Simulation summary

Crystal & Space group & Case & Theory & Remark & Result & measured \\
\hline
BeFeMnTi & No. 216 & - & r2SCAN meta-GGA & - & computed energy band gap 0.0 eV & - \\
CsKAs & P4/mbm & (100) surface & r²SCAN+rVV10 & perhaps lowered by a distortion & γ_surf 0.3 J m-2 & - \\
Ni₂NaO₄ & No. 59 & - & r²SCAN+U & the magnetic order is undecided & maximum local moment m_max 0.94 Bohr magnetons; magnetic polarization J 0.00 T; ferromagnetic stabilization energy relative to the lowest competing magnetic order 0.0 meV per magnetic atom & - \\
LiSi₂N₃ & No. 36 & - & r2SCAN meta-GGA & - & total magnetic moment per atom 0.0 Bohr magnetons per atom & - \\
ordered WGe₀.₂₅Si₁.₇₅ & No. 99 & - & r2SCAN meta-GGA & - & incompressibility 228 GPa & - \\
B2 NiMn & - & - & r2SCAN meta-GGA & - & modulus of elasticity in shear 70 GPa; Young's modulus (Y) 183 GPa & - \\
Be₂Si₅N₈ & No. 31 & (0 1 0) face & r2SCAN meta-GGA & - & γ_surf 1.3 J m-2 & - \\
PtPdAg₂S₄ & No. 12 & (2 0 -1) face & r2SCAN meta-GGA & may be polar & γ_surf 0.6 J m-2 & - \\
Mo₂GeSiAs₂ & No. 8 & - & r2SCAN meta-GGA & - & volume per atom 17 Å³/atom & - \\
Ir₃Ta₅O & No. 193 & - & r2SCAN meta-GGA & - & incompressibility 286 GPa & - \\
Zr₁₅MgLi₄N₂₀ & No. 83 & - & r2SCAN meta-GGA & - & lowest principal plasma energy 4.43 eV; second-largest principal plasma energy ħω_p as a fraction of the largest 0.83; solar absorptance of a flat surface 48 %; visible light transmittance of a film 10 nm thick 84 %; negative of the ratio of the real to the imaginary part of the permittivity at 633 nm 0.00; reflectance (633 nm) 3 % & - \\
plattnerite (PbO₂) & - & - & HSE06 hybrid DFT & - & volume per atom 14 Å³/atom & volume = 13.88 Å³/atom (diffraction) \\
AgCuAsP₃ & No. 4 & temperature: 600, doping: 19 & a constant relaxation time in r²SCAN with spin-orbit coupling & - & S (ne = 10¹⁹ cm⁻³, T = 600 K, constant τ) -393 μV/K; Seebeck coefficient at 600 K and a hole concentration of 10¹⁹ cm⁻³ in the constant relaxation time approximation 475 μV/K & - \\
MgAgP & F-43m & carriers: electrons & HSE06 hybrid DFT & - & HSE06 minimum same-k energy spacing from the lowest conduction band to the next near the conduction band minimum (up to 5 eV) 2.92 eV & - \\
AlTaO4 & I41md & temperature: 300, mass of: Al, mass: 10.8 & Boltzmann equation in r²SCAN, with Al's mass set to 10.8 & - & off-diagonal share of the phonon thermal conductivity at 300 K from r2SCAN Boltzmann transport with one atomic species assigned a different mass 4.00 %; 4-phonon to total scattering rate ratio τ_4ph⁻¹/τ_tot⁻¹ for heat-carrying modes with one element's mass rescaled (phonon BTE, r2SCAN, 300 K) 5.0 %; Λ50 at 300 K (phonon BTE, r2SCAN, mass of one element changed) 42.2 nm; r2SCAN phonon thermal conductivity in the a direction at 300 K from Boltzmann transport theory with one element's mass artificially altered 12.97 W/m·K; phonon thermal conductivity along the b axis at T = 300 K from r²SCAN Boltzmann transport calculations with the mass of one atomic species modified 12.97 W/m·K; c-axis lattice thermal conductivity at 300 K from the Boltzmann transport equation in r2SCAN with the atomic mass of one element altered 11.93 W/m·K & - \\
InSbS₄ & No. 10 & - & r²SCAN+rVV10 & - & volume per atom 23 Å³/atom & - \\
InRh₃Ca₂ & No. 194 & (10-11) face & r2SCAN meta-GGA & - & γ_surf 1.2 J m-2 & - \\
W₃B₅ & No. 155 & - & r2SCAN meta-GGA & - & ρ 13.51 g cm⁻³; cohesion energy 7.13 eV per atom; DOS at the Fermi level 0.258 per eV per atom & - \\
CsBaSb & Pnma & - & r²SCAN+rVV10 & - & total magnetic moment per atom 0.0 Bohr magnetons per atom & - \\
SrN4 & Pnma & - & r2SCAN meta-GGA & - & enthalpy of formation -0.3 eV per atom & - \\
NiNbGe & No. 62 & no spin & r2SCAN meta-GGA & - & ρ 8.78 g cm⁻³; cohesion energy 5.50 eV per atom; DOS at the Fermi level 0.556 per eV per atom & - \\
rhombohedral double perovskite TaBiBa₂O₆ & - & - & HSE06 hybrid DFT & - & computed smallest valence-to-conduction band separation at the same k-point 3.65 eV; computed band-gap energy (incl. SOC) 2.98 eV & TaBiBa2O6 (R-3): band gap = 3.2 eV (film, 40 nm, optical absorption) \\
CrSc₆S₈ & No. 139 & - & r2SCAN meta-GGA & the magnetic order is undecided & maximum local moment m_max 3.34 Bohr magnetons; magnetic polarization J 0.16 T; modulus of the electron spin polarization P(EF) 0.00 %; ferromagnetic stabilization energy relative to the lowest competing magnetic order 1 meV per magnetic atom & - \\
GaAl4 & R-3m & - & r2SCAN meta-GGA & - & volume per atom 16 Å³/atom & - \\
MoVTa₂C₄ & No. 194 & - & r2SCAN meta-GGA & - & enthalpy of formation -0.5 eV per atom & - \\
Bi₄Au₃La₃ & No. 220 & temperature: 900, bands: hse06, doping: 20 & Boltzmann transport with scattering in proportion to the density of states (r²SCAN's bands fitted to HSE06's, without spin-orbit coupling) & - & Seebeck coefficient at 900 K and an electron concentration of 10²⁰ cm⁻³ with a scattering rate proportional to the density of states -146 μV/K; S (p = 10²⁰ cm⁻³, T = 900 K, τ⁻¹ ∝ DOS) 332 μV/K & - \\
La₂O₄ & No. 2 & - & r²SCAN+rVV10 & - & enthalpy of formation -3.1 eV per atom & - \\
Nb₃ScO₆ & No. 148 & - & HSE06 hybrid DFT & - & enthalpy of formation -2.8 eV per atom & - \\
SnGaInBeAs₄ & No. 82 & - & HSE06 hybrid DFT & - & computed energy band gap 1.2 eV & - \\
NbF₃ & No. 221 & - & r2SCAN meta-GGA & - & ρ 3.51 g cm⁻³; energy relative to competing phases 167 meV/atom; cohesion energy 5.22 eV per atom; DOS at the Fermi level 0.54 per eV per atom & density = 4.02 g/cm³ \\
Sr₄Hf₃SiB₈O₂₄ & No. 148 & - & r2SCAN meta-GGA & - & ρ 4.95 g cm⁻³; energy relative to competing phases 37 meV/atom; cohesion energy 6.81 eV per atom & - \\
ZnSnO2F2 & Cmmm & temperature: 300, grain: 20 & Boltzmann equation in PET-MAD, on a structure that the potential relaxed and DFT didn't & - & off-diagonal fraction κOD/κL at 300 K (phonon Boltzmann transport, MLFF) 2.36 %; 4ph share of the total scattering rate of heat-carrying phonons at 300 K (phonon BTE with an ML potential) 11.7 %; mean free path above which phonons carry half of the heat at 300 K (Boltzmann transport, machine-learned potential) 27.3 nm; a-axis lattice thermal conductivity at 300 K (BTE, machine-learned potential) 11.12 W/m·K; BTE-calculated LTC along the b axis at 300 K using a machine-learning force field (MLFF) 6.70 W/m·K; κL along c at 300 K (MLIP-BTE) 13.79 W/m·K & - \\